Computed values

CaZnPbAs2 [R3m]
functional: hybrid DFT (HSE06)
computed band gap: 0.9 eV

Sr₃As₂O₆ [R-3]
functional: hybrid DFT (HSE06)
computed band gap: 4.7 eV

HfSnS₄ [P2/c]
functional: HSE06+D3
computed band gap: 1.3 eV

Bi₃₁RuO₄₈ [R3]
functional: hybrid DFT (HSE06)
computed band gap: 2.1 eV

Ca2AgGaTe4 [P21/m]
functional: hybrid DFT (HSE06)
computed band gap: 1.5 eV

RbCa23Zr3TaO32 [Amm2]
functional: r2SCAN0
computed band gap: 6.4 eV

Li₂Ag₄Mg₃Cd₃F₁₈ [P4/mbm]
functional: hybrid DFT (HSE06)
computed band gap: 3.5 eV

LaVO₄ [I4₁/a]
functional: hybrid DFT (HSE06)
computed band gap: 4.8 eV
experiment: LaVO4 (monoclinic monazite, P21/c): band gap = 3.4 eV (powder, 300 K, diffuse reflectance)

BiMgZnVO₆ [P2₁/m]
functional: DFT (r2SCAN)
computed band gap: 3.1 eV

Cs₃LuH₆ [P2₁/c]
functional: hybrid DFT (HSE06)
computed band gap: 3.8 eV

AgVF₆ [R-3]
functional: hybrid DFT (HSE06)
computed band gap: 3.0 eV

Ag₂CdSnTe₂Se₂ [Fmm2]
functional: hybrid DFT (HSE06)
computed band gap: 0.4 eV

VO₂ [Pbca]
functional: hybrid DFT (HSE06)
computed band gap: 2.1 eV
experiment: VO2 (P21/c): band gap = 0.7 eV (300 K)

B8 MgTe
functional: hybrid DFT (HSE06)
computed band gap: 1.5 eV
experiment: MgTe (phase not stated): band gap = 3.6 eV

Zr₄BN₂ [Cmcm]
functional: hybrid DFT (HSE06)
computed band gap: 0.0 eV

Mg₄Zn₂As₂Te₃ [I-4m2]
functional: hybrid DFT (HSE06)
computed band gap: 1.1 eV